Within RPBE, hcp Zn (P63/mmc) is found to have a modulus of elasticity in shear (isotropic) of 33.8 GPa, a tensile modulus (isotropic) of 84.1 GPa, an isotropic Poisson ratio ν of 0.245, a C11 of 151 GPa, a C12 of 37.2 GPa and a C13 of 38.1 GPa. In the lab, Zn (P63/mmc) shows a shear modulus of 39.6 GPa (single crystal, 295 K), a Young's modulus of 108.4 GPa (isotropic), a Poisson's ratio of 0.25 (polycrystal, 295 K), a C11 of 159 GPa (hexagonal, single crystal, 298 K), a C12 of 34.2 GPa (hcp) and a C13 of 50 GPa (hexagonal, single crystal, 298 K).
B4C (Cm, No. 8) (r²SCAN-relaxed geometry) was studied in G₀W₀@HSE06, where its calculated smallest direct gap equals 4.56 eV. When B4C (icosahedral, R-3m) is measured, the band gap is 2.0 eV.
ThSi2-type BaGe2 was studied in vdW-DF2, where its atomic volume equals 31.9 Å³ per atom. Experimentally, it has a volume of 27.93 Å³/atom (diffraction).
Within DFT (LDA), rock-salt RbBr (Fm-3m) is found to have a NAC-corrected ω_max at Γ of 132 1/cm and a zone-centre longitudinal optic mode frequency of 132 1/cm. Experiment gives it a zone-centre LO phonon of 129 cm⁻¹ (at 77 or 295 K).
Within hybrid DFT (HSE06), erlichmanite (OsS2) is found to have an E_form of -0.54 eV atom⁻¹. Experimentally, it has a formation enthalpy of -147 kJ/mol, or -0.509 eV/atom.
perovskite KMgF3 (Pm-3m) was studied in SCAN, where its C33 equals 163 GPa, its C44 equals 52.0 GPa and its C66 equals 52.0 GPa. In experiments on it, the C44 is 49.83 GPa.
cubic BaZrO3 (Pm-3m, No. 221) was studied in r²SCAN+D3 (remark: without LO-TO splitting), where its highest-frequency Γ mode without LO–TO splitting equals 505 1/cm. Experiment gives it a highest zone-centre phonon of 516 cm⁻¹ (cubic perovskite, single crystal, infrared reflectivity with Kramers-Kronig analysis).
Within G₀W₀@r²SCAN, cubic SrF2 (Fm-3m) (on the r2SCAN structure) is found to have a calculated smallest direct gap of 11.20 eV.
cubic SrTiO3 was studied in rVV10, where its C33 equals 319 GPa, its C44 equals 110 GPa and its C66 equals 110 GPa. When SrTiO3 (Pm-3m) is measured, the C44 is 127 GPa (cubic).
Within revPBE, GdAgGe (P-62m, No. 189) (remark: in its own antiferromagnetic order) is found to have a magnetic moment of 0.00 μ_B/atom.
Within hybrid DFT (HSE06), KSi2P3 (C2/c, No. 15) is found to have an a-axis length of 10.143 Å, a cell length b of 10.143 Å, a cell parameter along the c axis of 21.248 Å and a lattice parameter β of 96.87 degrees.
CoP3 skutterudite was studied in optB86b-vdW, where its E_form equals -0.55 eV atom⁻¹. In the lab, it shows a formation enthalpy of -65 kcal/mol, or -0.705 eV/atom (298 K).
Within optB86b-vdW, calcite-type GaBO3 is found to have a calculated bandgap of 4.06 eV.
Within HISS, MgFe2O4 (Imma, No. 74) (structure from r2SCAN with a Hubbard U correction) is found to have a calculated bandgap of 3.72 eV.
NiSO4 (Cmcm) was studied in r²SCAN+D4, where its E_form equals -1.45 eV atom⁻¹. As measured, it has a formation enthalpy of -213.6 kcal/mol (298 K, dissociation pressure).
Within revPBE, perovskite CaSnO3 is found to have an E_form of -2.06 eV atom⁻¹.